Computed values

[r2SCAN+D3(BJ)] Hf6TeSe3 (Amm2): DOS near E_F (about ±0.4 eV) = 0.355 states/eV per atom, max. Γ phonon freq. (computed cell) = 210.9 1/cm, formation energy referenced to the I4/mmm phases of Hf3Te2 and Hf3Se2 = 8.574 meV per atom
[DFT-HSE06] rock-salt CdS (Fm-3m), +1% biaxial strain in the (110) plane, other dimensions held: calculated VBM–CBM gap = 1.18 eV; vs observed: unstrained CdS (hexagonal (greenockite)): band gap 2.42 eV (direct)
[DFT-HSE06] Na3TeF (Pm-3m), -2.4% biaxial strain in the (001) plane: lowest Γ-point phonon frequency excluding acoustic modes (imaginary reported as negative) = 110.6 1/cm
[DFT-HSE06] MgAg3 (Pmmm): calculated VBM–CBM gap = 0.00 eV
[r2SCAN0] GeSi3 (Cmcm), -0.75% isotropic strain within the (001) plane: calculated VBM–CBM gap = 1.76 eV
[SevenNet-l3i5 (machine-learned potential)] Hf2GaC (R-3m), +1.5% axial strain in the [11-20] direction: volume per atom = 16.5 Å3/atom
[r2SCAN+SOC] molybdenum (Fddd): volume per atom = 15.9 Å3/atom; vs observed: Mo (Im-3m): volume 15.58 Å³/atom (diffraction)
[PET-OMAD-S (machine-learned potential)] Mg3Pd2Cu (P4/mmm): arithmetic mean of the Voigt and Reuss shear moduli = 28.78 GPa, Young's modulus (Voigt–Reuss–Hill average) = 77.73 GPa, stiffness matrix element C11 = 98.91 GPa, stiffness matrix element C12 = 79.47 GPa, stiffness matrix element C13 = 81.55 GPa, stiffness matrix element C33 = 96.83 GPa
[DFT-PBEsol] tantalum carbide (P-62m), in the unit cell of TaN: lowest Γ-point phonon frequency excluding acoustic modes (imaginary reported as negative) = 83.45 1/cm
[DFT-r2SCAN] Sc2CuAgSn2S6 (Cm): cell parameter a = 13.52 angstrom, cell parameter along the b axis = 3.790 angstrom, length of lattice vector c = 10.15 angstrom, ρ_calc = 4.414 g cm⁻³, mean nearest-neighbour (NN) spacing = 2.440 angstrom, lattice angle β of the conventional cell = 91.43 °
[DFT-PBEsol] NaCuHgHfSSe3 (P1): volume per atom = 25.7 Å3/atom
[DFT-r2SCAN] CaCu2Zn2 (I4/mmm): DOS near E_F (about ±0.2 eV) = 0.412 states/eV per atom